zinc-blende indium bismuthide(110) (film 14.5 angstroms in thickness) was studied in PBE, where its γ_surf equals 0.26 J m-2.
Within WC, InPd3(111) (Pm-3m) (film 9.1 angstroms in thickness) is found to have a DOS within ~0.2 eV of EF of 0.779 states/eV per atom.
Within PBEsol, SnTiP2N6 (Imm2) is found to have an atomic volume of 13.3 Å^3/atom.
fcc strontium was studied in r2SCAN+D3(BJ), where its atomic volume equals 55.4 Å^3/atom. In experiments on it, the volume is 56.32 Å³/atom (diffraction).
Within PET-OMat-S (machine-learned potential), YNbPd (I4mm) is found to have a lowest zone-center optical phonon frequency (negative if imaginary) of 110.4 1/cm.
ordered Cd0.25Hg0.75Te (P-43m) was studied in Stillinger-Weber (force field), where its atomic volume equals 33.8 Å^3/atom.
Al4PBi2Sb(11-20) (P3m1) (film 8.7 angstroms in thickness) was studied in PBE, where its VBM depth below vacuum equals 4.71 eV.
MnCaSi(100) (P4/nmm) (film 3.9 angstroms in thickness) was studied in PBE, where its magnetic moment equals 1.10 μ_B/atom.
Within r2SCAN, a (100)-oriented film of CoRuGeSi (approximately 14 Å thick, indexed in the ordered unit cell, with Sn on the outermost Ge sites) (remark: doubtful) is found to have a work function φ of 4.24 eV.
NbTaSrBa3O9 (P3m1) was studied in HSE06@PBE, where its theoretical band gap equals 5.01 eV.
Within r2SCAN, B3P2As (Imm2) is found to have a unit-cell edge length a of 3.263 angstrom, a length of lattice vector b of 9.789 angstrom and a unit cell dimension c of 4.617 angstrom.
Within PBE, LaIrSi3 (I4mm) is found to have an atomic volume of 18.3 Å^3/atom. As measured, it has a volume of 17.99 Å³/atom (diffraction).
Within GFN1-xTB (tight binding), ordered Al0.75Ga0.25As (P-43m) is found to have an atomic volume of 22.2 Å^3/atom.
A substitutional Ge impurity at the Al site (site 1 of 2) in NbTaAl2O8 (Cm) (1 in every 6 substituted) was studied in r2SCAN+D3(BJ)-ATM, where its total magnetization of the cell equals 1 μB and its largest single-site spin moment (m_max) equals 0.199 μB.
Within optB88-vdW, ordered W0.5Mo0.5(010) (Cmmm) (film 9.0 angstroms in thickness) (remark: doubtful: it includes the strain energy of another functional's geometry) is found to have a γ_surf of 3.24 J m-2.
MgSn3O4 (P-1) was studied in LDA+U, where its harmonic average of the effective mass of holes over crystal directions equals 1.085 mₑ.